Calculated properties

## Sr2AgHgBi2 in #156, -0.75% biaxial strain in the (0001) plane
DFT-PBEsol results
atomic volume: 30 Å³/atom

## Co3Pt2Pd5 in #123
DFT-PBEsol results
atomic volume: 14 Å³/atom

## In2Br3I3 in P-6, at 3 GPa
r2SCAN+D3(BJ) results
atomic volume: 32 Å³/atom

## CdTaNi2 in #123
SevenNet-l3i5 (machine-learned potential) results
atomic volume: 15 Å³/atom

## NaHF2 in #166
DFT (LDA) results
atomic volume: 11 Å³/atom
measured: volume = 11.98 Å³/atom (diffraction)

## ZrPt6Ag in #123, -2.4% biaxial strain in the (001) plane
EAM (force field) results
atomic volume: 16 Å³/atom

## WPd2NiGe2 in #115, at 12 GPa
DFT (r2SCAN) results
atomic volume: 14 Å³/atom

## Ba3ZnSe4 in R-3c
DFT-PBEsol results
atomic volume: 31 Å³/atom

## PtAgCu2 in #10
optB86b-vdW results
atomic volume: 14 Å³/atom

## Pb3CdS4 in #139
DFT-PBEsol results
atomic volume: 24 Å³/atom

## Lu8O8H7F in #160, at 5 GPa
hybrid DFT (HSE06) results
atomic volume: 12 Å³/atom

## MgNb2S4 in #44, at 4 GPa
PET-MAD-S 1.6 (machine-learned potential) results
atomic volume: 18 Å³/atom

## Hf3Zr2In3 in Immm
hybrid DFT (HSE06) results
atomic volume: 22 Å³/atom

## TiNbO4 in #12
SevenNet-0 (machine-learned potential) results
atomic volume: 13 Å³/atom

## Sb4N6Se in #58
DFT-PBEsol results
remark: doubtful: it relaxed to a cell whose proportions differ from the given one's by over 8%
atomic volume: 21 Å³/atom

## U2Fe3Sn in #194
DFT-PBEsol results
remark: doubtful
atomic volume: 16 Å³/atom